compound; symmetry; system; experiment; functional; remark; result
(11-20)-oriented BaCa2Br6 surface; P-31m; film thickness 14.7 Å; -; DFT-PBEsol; -; electron affinity (EA) 2.55 eV
Zr3SnO8; I-42m; -; -; MACE-MPA-0 (machine-learned potential); -; average volume per atom 11.8 Å^3/atom
stannite Cu2ZnSiTe4; I-42m; Ru atom occupying a Zn lattice site, 1/5 substitution; -; DFT (r2SCAN); -; "total spin moment ms of the cell 2 μB; maximum spin magnetic moment on a single atom 1.379 μB"
(110)-oriented ScNbO4 surface; C2/m; film thickness 11.1 Å; bulk ScNbO4 (monoclinic wolframite-type, P2/c): band gap 4.8 eV (powder, UV-vis diffuse reflectance); MS-B86bl; -; computed lowest direct band-gap energy E_dir 3.937 eV
Cs2TlMnCl6; -; (110) film, about 8 Å thick (on the ordered crystal's own axes), with I for the outermost Cl; -; PBEsol+DMFT; -; "maximum long-time d-shell magnetic moment in the paramagnetic phase 4.489 μB; largest instantaneous d-electron local moment 4.555 μB"
(10-10)-oriented Ti2RuAl3 surface; P6_3/mmc; film thickness 8.8 Å; -; vdW-DF3-opt2; doubtful: it includes the strain energy of another functional's geometry; surface energy σ 1.74 J m⁻²
Pt7Cu2; P-31m; Au atom occupying a Cu lattice site, 1/6 substitution; -; HISS; -; N(E) within ~0.4 eV of EF 0.630 states/eV per atom
SrCuCrS3; P2_1/m; F atom occupying a S lattice site (next to 3 Cr), doped with 8.33% fluorine; -; DFT (r2SCAN); -; "lattice parameter a 7.484 Å; b 3.775 Å; unit-cell edge length c 8.393 Å; average bond length at the dopant site (3 nearest neighbors) 2.406 Å; per-atom volume change ΔV/V0 -0.949 %"
Hf3Ti3Ge2Si; P31m; neutral vacant Ti site, supercell of 27 atoms; -; DFT (r2SCAN); -; N(E) within ~0.4 eV of EF 0.714 states/eV per atom
(11-20)-oriented ScMoO2 surface; R-3m; film thickness 9.1 Å; -; hybrid DFT (HSE06); doubtful: a missing or small moment may come from starting with too little spin, or none; computed band gap 0.00 eV
In4NAs3; P21; Fe substituting for In (site 2 of 4), 1 in 16; -; r2SCAN+rVV10; doubtful: the moment doesn't fit the electron count, so bands are partly filled on this k-mesh; "total spin moment ms of the cell 3.149 μB; maximum spin magnetic moment on a single atom 3.080 μB"
Zr2Ti3Ir; R-3m; Ta atom occupying a Zr lattice site, 1/8 substitution; -; DFT-PBEsol; -; substitutional energy 0.38 eV